At the PBE level, InMn₂NaTe₄ (#121) (ε_[110] = +1.5%, uniaxial) shows a total magnetic moment per atom of 0.00 μB/atom.
At the PBEsol level, NiCo₂Fe (#187) shows a total magnetic moment per atom of 1.52 μB/atom.
At the RPBE level, PdPtFe₂ (#47) (fixed Fe₂PtNi cell) shows a total magnetic moment per atom of 1.64 μB/atom.
At the HSE06 level, WVS2Te2 (P3m1) (on the lattice of WMoS2Te2) shows a total magnetic moment per atom of 0.21 μB/atom.
According to r²SCAN, AgFeZrF7 (Cmcm) has a total magnetic moment per atom of 0.40 μB/atom.
According to PBEsol, SnIn₅NiCo (#99) (pressure: 1.5 GPa) has a total magnetic moment per atom of 0.06 μB/atom.
At the PBE level, Co₂PdMn (#99) (ε_[001] = +1.5%, uniaxial) shows a total magnetic moment per atom of 1.73 μB/atom.
According to LDA, Co₃Fe₃Si₂ (#160) (-1% (0001) biaxial strain) has a total magnetic moment per atom of 1.19 μB/atom. Measurements on unstrained Fe1.5Co1.5Si (alloy, Fm-3m) find a saturation moment per atom of 1.405 μB (1.8 K, SQUID magnetometry).
According to PBEsol, Ni₂Pt₃Fe₅ (#123) (pressure: 10 GPa) has a total magnetic moment per atom of 1.55 μB/atom.
At the PBEsol level, Fe3CoPdNi7 (Pmm2) (+1.5% biaxial strain in the (001) plane, other dimensions held) shows a total magnetic moment per atom of 1.26 μB/atom.
According to LDA, CoFeIrSi (#216) has a total magnetic moment per atom of 1.04 μB/atom.
According to HSE06, cubic potassium hexafluoromanganate(IV) (fixed Rb₂MnF₆ cell) has a total magnetic moment per atom of 0.33 μB/atom.
At the PBEsol0 level, MnSrSb₂ (#119) (pressure: 8 GPa) shows a total magnetic moment per atom of 0.00 μB/atom.
At the RPBE level, Cr₄CuCoO₈ (#216) (fixed CoCuRh₄O₈ cell) shows a total magnetic moment per atom of 1.00 μB/atom.
At the PBE level, Ga₆Fe₆Y (#71) shows a total magnetic moment per atom of 0.82 μB/atom. Measurements on Ga6Fe6Y (alloy, I4/mmm) find a saturation moment per atom of 0.6615 μB (magnetization).
At the LDA level, NiPdCoMn (#47) (-1% (001) biaxial strain) shows a total magnetic moment per atom of 1.23 μB/atom.
At the revTPSS level, chromium(II) chloride (CrCl₂) (#34) shows a total magnetic moment per atom of 0.00 μB/atom.
According to PBEsol, VWNb₂O₈ (#47) has a total magnetic moment per atom of 0.21 μB/atom.
According to LDA, NiPd (#59) (ferromagnetic (110) planes stacked antiferromagnetically) has a total magnetic moment per atom of 0.00 μB/atom.
At the PBE level, CdCo2O3 (Cm) shows a total magnetic moment per atom of 1.00 μB/atom.
At the PBEsol level, V₂CuS₄ (#227) (pressure: 4.5 GPa) shows a total magnetic moment per atom of 0.00 μB/atom.
According to r²SCAN, CoRu₂Ba₆O₁₂ (#8) has a total magnetic moment per atom of 0.14 μB/atom.
According to PBE+U, CoLiCsF₄ (#14) has a total magnetic moment per atom of 0.43 μB/atom.
At the PBE level, TiRuO4 (P21/c) (at 5 GPa) shows a total magnetic moment per atom of 0.08 μB/atom.